When niningerite (magnesium sulfide) is calculated with r²SCAN+rVV10, the enthalpy of formation is -1.70 eV per atom. Measurements on it find a formation enthalpy of -346 kJ/mol (298.15 K). When cubic boron phosphide is calculated with rev-vdW-DF2, the TO phonon wavenumber at the Brillouin zone centre is 801 cm^-1. Experiment gives it a zone-centre TO phonon of 101.7 meV (zincblende, 300 K). We ran vdW-DF2 on BeAlSiO4(OH) [P2_1/c, No. 14] and found that its average volume per atom is 9.2 Å^3/atom. Experiment gives BeAlSiO4(OH) (P21/c) a volume of 8.67 Å³/atom (diffraction). When rocksalt yttrium antimonide is calculated with PBEsol, the cell length a is 6.117 Å. In experiments on it, a = 6.163 Å (rock salt, powder XRD refinement). We ran r²SCAN+rVV10 on K2CuGa3Se6 [C2/c] and found that its enthalpy of formation is -0.94 eV per atom. We ran HSE06 on orthorhombic ruthenium sesquisilicide and found that its cell length a is 11.012 Å, its cell length b is 8.904 Å and its lattice constant c is 5.510 Å. When it is measured, a = 10.991, b = 8.905, c = 5.495 Å (diffraction, on the paper's own axes). We ran r2SCAN on BaCuSeF [P4/nmm, No. 129] and found that its enthalpy of formation is -2.26 eV per atom. When Ba4B11O20F [Cmc21] (on the r2SCAN structure) is calculated with G0W0 from r²SCAN, plus r²SCAN's shift by spin-orbit coupling, the computed bandgap is 8.02 eV. We ran MACE-MPA-0 (a learned potential that was trained on PBE), at its own relaxed structure and not DFT's on B2 PdAl [Pm-3m, No. 221] and found that its enthalpy of formation is -0.88 eV per atom. Experiment gives PdAl (phase not stated) a formation enthalpy of -180 kJ/mol, or -0.95 eV/atom. We ran HSE06 on monoclinic cadmium metasilicate and found that its computed direct gap E_g^dir is 4.47 eV. In the lab, CdSiO3 (P21/c) shows a band gap of 5.1 eV (powder, 10 K, synchrotron UV-VUV luminescence excitation edge). When sodium hexafluoroaluminate [P2_1/c, No. 14] is calculated with revPBE (remark: of the electrons alone, at long wavelengths), the refractive index n is 1.36 and the optical birefringence is 0.00161. Measurements on it find a refractive index of 1.35 (at 5000 nm) and a size of the birefringence of 0.001 (cryolite, single crystal, at 589 nm). We ran optB86b-vdW on C15 LaIr2 and found that its enthalpy of formation is -0.74 eV per atom. We ran LDA on EuGa2Se4 [Fddd, No. 70] and found that its average volume per atom is 24.2 Å^3/atom. Measurements on it find a volume of 26.18 Å³/atom (diffraction). When δ-erbium(III) sulfide (structure relaxed at the r²SCAN level) is calculated with an optimally tuned hybrid (remark: 4f levels left out), the computed bandgap is 2.85 eV. Experiment gives it a band gap of 2.58 eV (monoclinic, single crystal). We ran PBE on CuSe3Br [Pmna, No. 53] and found that its computed direct gap E_g^dir is 1.29 eV. When GdAgGe [P-62m, No. 189] is calculated with r2SCAN, the cell length a is 7.190 Å and the lattice constant c is 4.241 Å. In experiments on it, a = 7.165, c = 4.234 Å (diffraction).